According to PBEsol, As2Mg (space group #98) has an atomic volume of 24 Å3/atom.
According to PBEsol, MgCN2 (space group I-42d) has an atomic volume of 14 Å3/atom.
According to PBEsol, AgAu5Sn2 (space group #139) has an atomic volume of 18 Å3/atom.
Experiment gives Al2Pt3Sr (P6/mmm) a volume of 18.02 Å³/atom (293 K, diffraction). According to HSE06, Al2Pt3Sr (space group #191) has an atomic volume of 18 Å3/atom.